Simulation summary

1. trigonal C1 Mn2 (space group P-3m1): HSE06 lowest optical phonon at the zone centre (negative if imaginary) 206.9 cm⁻¹
2. tetragonal NbIr$_{2}$ (space group I4/mmm): PET-OMat-S (machine-learned potential) lowest optical phonon at the zone centre (negative if imaginary) 55.44 cm⁻¹
3. rhombohedral NaAlS$_{2}$ (space group R3m): RPA@r²SCAN energy of formation -1.53 eV per atom
4. monoclinic HfTe$_{2}$Se (space group P2$_{1}$/m): r²SCAN+D3(BJ) energy of formation -0.87 eV per atom
5. orthorhombic Ir$_{2}$AsPO$_{8}$ (space group Imm2): HSE06 largest spin moment on one atom 0.000 μB
6. PtNi5 (space group P-6m2), -1.5% biaxial strain in the (0001) plane: r2SCAN (remark: doubtful: the run may have ended in a false, metastable or unconverged electronic or spin state; without LO-TO splitting) top optical phonon 267 cm⁻¹
7. trigonal In$_{3}$AlP$_{2}$As$_{2}$ (space group P3m1), -3% axial strain in the [1$\bar{1}$00] direction: HSE06 lowest optical phonon at the zone centre (negative if imaginary) 39.03 cm⁻¹
8. tetragonal PtAl$_{4}$Ge (space group P4/mmm): mBEEF energy of formation -0.52 eV per atom
9. rhombohedral RbLaO$_{2}$ (space group R$\bar{3}$m): PBEsol lattice constant a 3.711 Å, lattice constant c 19.41 Å, density 5.518 g/cm³, mean distance to the nearest neighbour 2.576 Å [measured: a = 3.739, c = 19.64 Å (diffraction)]
10. rhombohedral V$_{3}$Mo$_{2}$ (space group R$\bar{3}$m), under 3 GPa: PBEsol lowest optical phonon at the zone centre (negative if imaginary) 211.6 cm⁻¹
11. cubic AuLi$_{2}$Zn (space group F$\bar{4}$3m): WC energy of formation -0.43 eV per atom
12. Ta8MnMo (space group P-1), at 2.5 GPa: MACE-MPA-0 (machine-learned potential) volume 17.0 Å³ per atom
13. orthorhombic TaAgInSn (space group Pmmm): PET-OMAD-S (machine-learned potential) lowest optical phonon at the zone centre (negative if imaginary) 80.11 cm⁻¹
14. trigonal ZrHf$_{2}$S$_{2}$Se$_{4}$ (space group P3m1): r²SCAN+D3(BJ) volume 24.4 Å³ per atom
15. V2Co (space group I4/mcm): PBEsol density of states within about 0.4 eV of the Fermi level 1.181 states/eV per atom
16. rhombohedral Se (space group R$\bar{3}$), under 2 GPa: GLLB-SC theoretical band gap 2.04 eV [measured: Se (rhombohedral (Se6 rings), R-3) at ambient pressure: band gap 1.9 eV]